First-principles data

* Cs<sub>2</sub>I<sub>6</sub>InLu (space group P4/mmm), P4/mmm-ordered, unlike-pair fraction 67%: r2SCAN mean atomic volume 49.6 Å³ per atom
* Al<sub>3</sub>Co<sub>2</sub>Cu<sub>2</sub> (space group I4mm): PBEsol electronic density of states near the Fermi level (within about 0.2 eV) 0.444 states/eV per atom, DOS spin polarization near E<sub>F</sub> 9.76 %, maximum spin magnetic moment on a single atom 0.289 Bohr magnetons
* FeNi<sub>4</sub>Pd<sub>3</sub> (space group I4/mmm): PBEsol total magnetic moment per atom 0.81 μB per atom
* SnGeS2Se2, sheet: PBEsol lowest zone-center optical phonon frequency (negative if imaginary) 75.93 cm^-1
* BiInO<sub>7</sub>Si<sub>2</sub> (space group C2): r2SCAN average In-site bond length (4 nearest neighbors) 2.150 Å
* Al<sub>2</sub>LaLuO<sub>6</sub> (space group P-3m1): HSE06 theoretical minimum vertical band gap 5.397 eV
* Sr2BiTaO6 (space group Fm-3m): WC (remark: doubtful: it includes the strain energy of another functional's geometry) formation energy -2.49 eV/atom
* O<sub>6</sub>Si<sub>3</sub>Sn (space group R3), R3-ordered, unlike-pair fraction 50%: MACE-MPA-0 (machine-learned potential) (remark: doubtful: it includes the strain energy of another functional's geometry) E<sub>rel</sub> (reference: R3 ordering, 46% unlike pairs) -226.8 meV per atom
* NaAgIn2Se4 (space group Ama2): r2SCAN (remark: doubtful: it includes the strain energy of another functional's geometry) energy relative to the I-4 ordering 67.64 meV per atom
* HgSnZr<sub>2</sub> (space group P4/mmm): r2SCAN ρ 9.622 g/cm³, mean distance to the closest neighbouring atom 3.105 Å, cell parameter a 3.171 Å, unit-cell edge length c 8.611 Å, average Sn-site bond length (12 nearest neighbors) 3.134 Å
* CMn₂ (space group No. 12), 90° spin spiral: PBEsol mean atomic volume 9.3 Å³ per atom
* AlGe<sub>2</sub>O<sub>6</sub>Ta (space group R-3), R-3-ordered, unlike-pair fraction 0%: GAM (remark: doubtful: it includes the strain energy of another functional's geometry) formation energy -1.68 eV/atom
* VW3S4Te4 (space group P3m1): rMS-RPBEl total magnetic moment per atom 0.09 μB per atom
* Nb4CrCN4 (space group I4mm): PBEsol mean atomic volume 10.3 Å³ per atom
* O<sub>2</sub>Si (space group I4<sub>1</sub>/amd): HSE06 theoretical minimum vertical band gap 9.252 eV, relative energy E<sub>rel</sub> (reference: Pa-3 structure) -345.6 meV per atom [measured: O2Si (P42/mnm): optical gap = 8.75 eV (single crystal, 290 K, optical absorption threshold)]
* NbRh<sub>6</sub>V (space group P-6m2): r2SCAN mean atomic volume 14.0 Å³ per atom
* Be<sub>4</sub>Te<sub>5</sub>Zn (space group R-3m): r2SCAN formation energy 0.06 eV/atom
* TiAlB4 (space group P6/mmm), +3% biaxial strain in the (11-20) plane: CHGNet 0.3.0 (machine-learned potential) strain energy E<sub>s</sub> 10.11 meV per atom, mean in-plane normal stress in the tension-positive convention 5.749 GPa
* AsBIn<sub>3</sub>P<sub>3</sub> (space group P3m1): r2SCAN mean atomic volume 22.9 Å³ per atom
* AgNb<sub>5</sub> (space group Cmmm), +0.8% axial strain in the [001] direction: SevenNet-l3i5 (machine-learned potential) strain energy E<sub>s</sub> 0.173 meV per atom, longitudinal stress in uniaxial tension (+) or compression (−) 0.382 GPa
* cubic perovskite O<sub>3</sub>SiSr, (001) plane strained biaxially by -1%: rSCAN mean atomic volume 9.7 Å³ per atom [measured: unstrained O3SiSr (C2/c): volume = 14.92 Å³/atom (293 K, diffraction)]
* Ag<sub>4</sub>Al<sub>5</sub>Cu (space group P4/mmm): r2SCAN R(589 nm) 74.67 %, n(589 nm) 1.591, extinction coefficient κ (λ = 589 nm) 4.292, extinction coefficient κ (λ = 193 nm) 1.671
* SnTe<sub>2</sub> (space group P6<sub>3</sub>mc): r²SCAN+D3(BJ) electronic density of states near the Fermi level (within about 0.2 eV) 0.334 states/eV per atom
* Ga<sub>5</sub>Hg<sub>2</sub>InSr<sub>2</sub> (space group C2): PBEsol (remark: without LO-TO splitting) highest phonon wavenumber at q = 0 (without LO–TO splitting) 206 cm^-1
* ZrSn2SSe5 (space group P3m1): PET-OMat-S (machine-learned potential) (remark: doubtful: it includes the strain energy of another functional's geometry) formation energy -0.70 eV/atom
* CuMoNi<sub>2</sub> (space group I4/mmm): PBEsol electronic density of states near the Fermi level (within about 0.2 eV) 1.125 states/eV per atom, average Fermi velocity 1.954 10⁵ m/s
* C<sub>2</sub>Nb<sub>3</sub>P<sub>2</sub>Zr (space group P3m1): vdW-DF3-opt1 electronic density of states near the Fermi level (within about 0.2 eV) 0.251 states/eV per atom
* IrMn<sub>2</sub>O<sub>4</sub> (space group Imma), Imma-ordered, unlike-pair fraction 62%: r2SCAN (remark: not the ground state) total magnetic moment per atom 1.16 μB per atom
* C20H20AsF6O4S12 (space group P-1): HSE06+D3(BJ) electronic density of states near the Fermi level (within about 0.4 eV) 0.062 states/eV per atom
* Ag5Au7Sb4O16 (space group P2): r2SCAN electronic density of states near the Fermi level (within about 0.4 eV) 0.151 states/eV per atom
* B<sub>3</sub>GaN<sub>3</sub>P (space group Imm2): r²SCAN-L (remark: doubtful: it includes the strain energy of another functional's geometry) formation energy -0.34 eV/atom
* CaCu<sub>2</sub>F<sub>8</sub>Sr (space group I422): r2SCAN ρ 4.228 g/cm³, mean distance to the closest neighbouring atom 1.984 Å, cell parameter a 5.534 Å, unit-cell edge length c 10.44 Å, average Cu-site bond length (4 nearest neighbors) 1.897 Å